| Crystal | Space group | Case | Theory | Remark | Result | experiment |
|---|---|---|---|---|---|---|
| y-YPS | - | ε_biax = -1% in the (001) plane | DFT (r2SCAN) | - | lattice constant a 4.991 Å; lattice constant b 7.993 Å; lattice constant c 7.402 Å; density 4.116 g/cm³; mean distance to the nearest neighbour 1.724 Å; shortest distance from O to its first shell of neighbours 1.603 Å | Y2Si2O7 (P21/m): a = 5.036, b = 8.065, c = 7.327 Å (single crystal, single-crystal X-ray diffraction, on the paper's own axes); unstrained Y2Si2O7 (phase not stated): density 4.06 g/cm³ |
| tetragonal germanium(IV) oxide | - | +0.5% strain applied along the [100] axis | PBE0@PBE | - | calculated band gap 4.17 eV | unstrained GeO2 (rutile, P42/mnm): band gap 4.68 eV (10 K, optical absorption) |
| tetragonal La2Dy2Ge2O | I4/mmm | - | SevenNet-0 (machine-learned potential) | without LO-TO splitting | highest zone-center phonon 221 cm-1 | - |
| tetragonal TiMo2Cu | P4mm | - | RPA@r2SCAN | - | formation energy 0.03 eV/atom | - |
| Ni2Pd4Co3In3 | P3m1 | - | PET-OMat-S (machine-learned potential) | - | lowest optical phonon at the zone centre (negative if imaginary) 30.22 cm⁻¹ | - |
| FeCoPd6 | P4/mmm | -2.25% biaxial strain in the (001) plane | DFT (r2SCAN) | - | volume 14.1 Å³/atom | - |
| LaCoNb2O7Br | P4/mmm | - | DFT (PBEsol) | - | formation energy -2.50 eV/atom | - |
| BaVCoP2 | I-4m2 | - | MACE-MPA-0 (machine-learned potential) | - | elastic constant C44 44.71 GPa; Poisson's ratio (Hill average) 0.273; longitudinal speed of sound in a polycrystal 4.998 km/s; transverse speed of sound in a polycrystal 2.794 km/s; elastic Debye temperature 344.4 K | - |
| tetragonal CuAl3P2S2 | P-4m2 | - | MACE-MPA-0 (machine-learned potential) | - | formation energy -0.70 eV/atom | - |
| monoclinic Ru2Ni6Si3Ge | Pm | - | DFT (r2SCAN) | - | density of states within about 0.4 eV of the Fermi level 0.578 states/eV per atom | - |
| rhombohedral Rb2KCu3As2 | R-3m | - | hybrid DFT (HSE06) | - | calculated smallest direct gap 2.104 eV; median energy of the optical transitions 4.380 eV | - |
| cubic MgMnF6 | Fm-3m | up-up-down-down magnetic structure | DFT (PBEsol) | - | mean distance to the nearest neighbour 1.823 Å | - |
| monoclinic BaSrCuAsO | Cm | - | DFT (PBEsol) | - | formation energy -1.45 eV/atom | - |
| Ti8Pb | I4/mmm | - | hybrid DFT (HSE06) | doubtful: the average over energy may be far from the value at the Fermi level itself, and can even change the other way | density of states within about 0.2 eV of the Fermi level 0.683 states/eV per atom | - |
| tetragonal V7Ir | I4/mmm | - | DFT (r2SCAN) | - | density 8.627 g/cm³; mean distance to the nearest neighbour 2.554 Å; lattice constant a 4.209 Å; lattice constant c 11.92 Å; mean distance from the Ir site to its 8 nearest neighbours 2.588 Å | - |
| YReCo4 | F-43m | - | DFT (r2SCAN) | - | volume 13.8 Å³/atom | - |